Benchmark for Pb2As2S5 (P21)

### Band gap
| source | value | notes |
|---|---|---|
| r2SCAN+rVV10 | 1.86 eV | calculated |
| r²SCAN | 1.94 eV | calculated |
| HSE06 | 2.29 eV | calculated |
| measured | 1.39 eV | - |
| measured | 1.64 eV | polycrystal |

### Density
| source | value | notes |
|---|---|---|
| r²SCAN | 5.38 g/cm³ | calculated |
| r2SCAN+rVV10 | 5.63 g/cm³ | calculated |
| measured | 5.53 g/cm³ | dufrenoysite, single crystal |
| measured | 5.505 g/cm³ | dufrénoysite, artificial crystals, specific gravity |
| measured | 5.553 g/cm³ | dufrénoysite, natural mineral, specific gravity |
| measured | 5.61 g/cm³ | dufrénoysite, calculated from X-ray cell |

### Volume
| source | value | notes |
|---|---|---|
| r²SCAN | 24.86 Å³/atom | calculated |
| r2SCAN+rVV10 | 23.76 Å³/atom | calculated |
| measured | 23.64 Å³/atom | diffraction |